DFT results

Crystal & Space group & System & Method & Volume [Å³ per atom] & experiment \\
\hline
ordered Hf$_{0.375}$Ti$_{0.625}$Si & No. 25 & under 5 GPa & DFT (LDA) & 14.5 & - \\
CdTe (cadmium(II) telluride) & - & -2% (001) biaxial strain & PW91 & 36.1 & unstrained CdTe (F-43m): volume = 34.01 Å³/atom (diffraction) \\
GaNbCGe & No. 160 & - & DFT-PBE & 17.4 & - \\
Ruddlesden-Popper Sr$_{2}$ZrO$_{4}$ & - & under 12 GPa & PET-MAD-S 1.6 (machine-learned potential) & 14.3 & - \\
In2GaAl4Sb7 & Imm2 & - & DFT-PBE & 31.9 & - \\
PbTe (lead monotelluride) & No. 225 & - & DFT (r2SCAN) & 34.9 & volume = 33.60 Å³/atom (diffraction) \\
CdSiN2 & P-6m2 & - & DFT (LDA) & 13.8 & - \\
θ-TaN & P-6m2 & -4.5% biaxial strain in the (0001) plane & SCAN & 9.9 & unstrained TaN (P-6m2): volume = 10.78 Å³/atom (diffraction) \\
Ge$_{11}$Sn & No. 156 & - & MACE-MPA-0 (machine-learned potential) & 24.3 & - \\
Sn2SiGe3 & P3m1 & -1.5% biaxial strain in the (0001) plane & DFT-PBEsol & 25.4 & - \\
Ag5CuSn2 & Pmm2 & -0.5% uniaxial strain along [010] & DFT-PBE & 18.7 & - \\
alpha-trisilicon tetranitride & No. 159 & -0.5% (11$\bar{2}$0) biaxial strain & MACE-MPA-0 (machine-learned potential) & 10.6 & unstrained Si3N4 (P31c): volume = 10.49 Å³/atom (diffraction) \\
Ge2SiC & P-6m2 & at 4 GPa & GFN1-xTB (tight binding) & 16.7 & - \\
NbP (niobium monophosphide) & No. 109 & -2% (001) biaxial strain & MS2 & 15.5 & - \\
scandium yttrium nitride Sc$_{3}$Y$_{2}$N$_{5}$ & No. 139 & - & MACE-MPA-0 (machine-learned potential) & 13.0 & - \\
strontium cobalt iridium oxide Sr$_{3}$CoIrO$_{6}$ & No. 167 & - & CHGNet 0.3.0 (machine-learned potential) & 13.9 & - \\